DFT results

[HSEsol] Fe3CoPd2Ni6 (P4mm), +1.5% biaxial strain in the (110) plane, other dimensions held: net moment = 1.5 μB/atom
[PET-OMat-S (machine-learned potential)] cubic Laves phase Au2Pb, (001) plane strained biaxially by -1.5%, remaining dimensions unchanged: energy relative to the unstrained cell = 5.742 meV/atom, mean in-plane stress, positive in tension = -2.874 GPa
[DFT (r2SCAN)] Nb3V (No. 63), uniaxial [001] strain of -3% (remark: doubtful): shortest distance from V to its first shell of neighbours = 2.707 Å
[HSE03] cassiterite (SnO2): calculated smallest direct gap = 2.419 eV; vs lab value: band gap = 3.6 eV (bulk)
[vdW-DF] TaPt6Sn (No. 123): energy of formation = -0.5 eV/atom
[BEEF-vdW] KAc2OsSe6 (No. 225) (remark: doubtful: the run may have ended in a false, metastable or unconverged electronic or spin state): density of states within about 0.2 eV of the Fermi level = 1.111 states/eV per atom, largest spin moment on one atom = 0.000 μB
[hybrid DFT (HSE06)] orthorhombic CaZrO3 (No. 62), at p = 12 GPa: volume = 12 Å³/atom; vs lab value: CaZrO3 (Pnma) at ambient pressure: volume = 12.87 Å³/atom (diffraction)
[DFT (r2SCAN)] KLiVF6 (No. 149): calculated band gap = 0.6 eV